{"compound": "CsNiAsO4", "space_group": "R-3", "method": "Boltzmann equation in r2SCAN+U", "off-diagonal share of the phonon thermal conductivity at 300 K in an r2SCAN+U BTE calculation [%]": 5.86, "mean relative phonon linewidth at 300 K (r2SCAN+U) [%]": 1.8}
{"compound": "PbTiB2O6", "space_group": "R-3", "method": "DFT (r2SCAN)", "net magnetic moment μ [μ_B/atom]": 0.0}
{"compound": "Ir2Sc3", "space_group": "P-3m1", "method": "Meep, on r2SCAN", "ER of the wire-grid polarizer (WGP) at 193 nm [dB]": 15.9, "pass-axis transmittance of the wire grid at 193 nm [%]": 31}
{"compound": "GaCaN", "space_group": "P4/nmm", "method": "DFT (r2SCAN)", "volume per atom [Å3/atom]": 16, "experiment": "volume 16.05 Å³/atom (diffraction)"}
{"compound": "Ba4P2O", "space_group": "Cmce", "method": "a learned potential, harmonic, on a structure that the potential relaxed and DFT didn't", "minimum optical mode frequency at Γ from a machine-learning force field (MLFF, imaginary modes negative) [cm-1]": -14, "highest zone-centre mode wavenumber from an ML force field neglecting LO/TO splitting [cm-1]": 404, "minimum phonon frequency over cell-doubling q-points with a machine-learned interatomic potential (negative values denote imaginary frequencies) [cm-1]": -18, "frequency of the most unstable phonon mode with a machine-learned interatomic potential (negative, or 0 if all modes are stable) [cm-1]": -18, "upper limit of the phonon spectrum predicted by an ML potential [cm-1]": 405}
{"compound": "GaN", "method": "a fit to the RPA's screening (on r2SCAN's bands)", "inverse range of the dielectric screening [Å⁻¹]": 1.42}
{"compound": "antiperovskite TlEr3C", "space_group": "Pm-3m", "system": "(110)-oriented surface", "method": "DFT-PBEsol", "surface formation energy [J m⁻²]": 1.5}
{"compound": "La3SnO2", "space_group": "I4/mmm", "method": "DFT (r2SCAN)", "volume per atom [Å3/atom]": 24}
{"compound": "GaAgTeSe", "space_group": "I212121", "method": "DFT (r2SCAN)", "formation energy per atom [eV per atom]": -0.4}
{"compound": "Sn8PdNi7", "space_group": "P-1", "system": "(010)-oriented surface, treated as non-magnetic", "method": "DFT (r2SCAN)", "electron work function [eV]": 4.4}
{"compound": "TaNaN2", "space_group": "R-3m", "system": "(10-14)-oriented surface", "method": "r2SCAN+rVV10", "ionization energy [eV]": 4.3}
{"compound": "Ge3Te4", "space_group": "R-3m", "system": "(01-18)-oriented surface", "method": "r2SCAN+rVV10", "surface formation energy [J m⁻²]": 0.3}